We ran LDA+SOC on Pb2KRbAs2 (P3m1) and found that its calculated band gap is 0.26 eV. We ran HSE06 on MoSc6O12 (R-3) and found that its calculated band gap is 3.96 eV. We ran PBEsol on CsCoS2 (R3m) and found that its calculated band gap is 0.75 eV. When Ru7Rh (Fm-3m) is calculated with PBEsol, the calculated band gap is 0.00 eV. When trirutile VTa2O6 ((100) in-plane biaxial strain of +2%) is calculated with r²SCANh (remark: not the ground state), the calculated band gap is 1.05 eV. We ran PBEsol on CdMn3Se2Te2 (R3m) (remark: not the ground state) and found that its calculated band gap is 0.00 eV. When Pb2RbF5 (I4/mmm) is calculated with DD-r²SCANH, the calculated band gap is 6.46 eV. When GaBiSO6 (P312) is calculated with PBEsol (remark: doubtful: two programs disagree under PBEsol), the calculated band gap is 2.35 eV. When Rb2Li2ZrS4 (C222) is calculated with TASK, the calculated band gap is 4.02 eV. We ran LDA on CuY3O6 (P-1) and found that its calculated band gap is 0.87 eV. When TiBrI2 (Ama2) (+3% axial strain in the [010] direction) is calculated with r²SCAN, the calculated band gap is 0.00 eV. When Sn5Cd2Se3Te4 (Imm2) is calculated with vdW-DF2, the calculated band gap is 0.00 eV. When PbS (P63mc) (lattice fixed to that of PbSe) is calculated with HSE06, the calculated band gap is 0.91 eV. Experimentally, unstrained PbS (NaCl type, Fm-3m) has a band gap of 0.42 eV (300 K, direct). We ran PBEsol on CaY2ZrO6 (R3) and found that its calculated band gap is 4.58 eV. When InCuF4 (P-43m) (at 4 GPa) is calculated with LDA (VWN), the calculated band gap is 0.00 eV. We ran TASK on C3H20N4O10 (Fmm2) and found that its calculated band gap is 6.90 eV. We ran LDA (VWN) on Rh2In2Sn (P-3m1) and found that its calculated band gap is 0.00 eV. When Sn4CGe3 (P3m1) is calculated with LDA, the calculated band gap is 0.00 eV. We ran PBEsol on C2GeSi (R3m) and found that its calculated band gap is 0.00 eV. We ran LAK on δ-TiH2 (Fm-3m) (-1% uniaxial strain along [110]) and found that its calculated band gap is 0.00 eV. When unstrained TiH2 (Fm-3m) is measured, the band gap is 0 eV (metallic, no gap). When Ga2In5Sb7 (R3m) is calculated with HSE12, the calculated band gap is 0.35 eV. When C9H5N (P-1) (at 4 GPa) is calculated with HISS, the calculated band gap is 4.03 eV. We ran r²SCAN on CrMo5 (C2/m) and found that its calculated band gap is 0.00 eV. When 1T-NbS2 (P-3m1) (at 1.5 GPa) is calculated with r²SCAN+D3(BJ), the calculated band gap is 0.00 eV. As measured, NbS2 (P63/mmc) at ambient pressure has a band gap of 0 eV (a metal, no gap).